Simulation summary

BLYP predicts that rhombohedral LaAlO₃ in R3̄c, no. 167 has a lattice constant a of 5.468 Å and a lattice constant c of 13.325 Å. Experimentally, it has a = 3.792 Å (pseudocubic perovskite, single crystal, pseudocubic cell).

GGA-PBE gives RuGa₂ in Fddd, no. 70 a lattice constant a of 4.785 Å, a lattice constant b of 8.274 Å and a lattice constant c of 8.765 Å. Measurements on it find a = 8.19, c = 8.712 Å (orthorhombic TiSi2 type, ceramic, powder XRD, on the paper's own axes).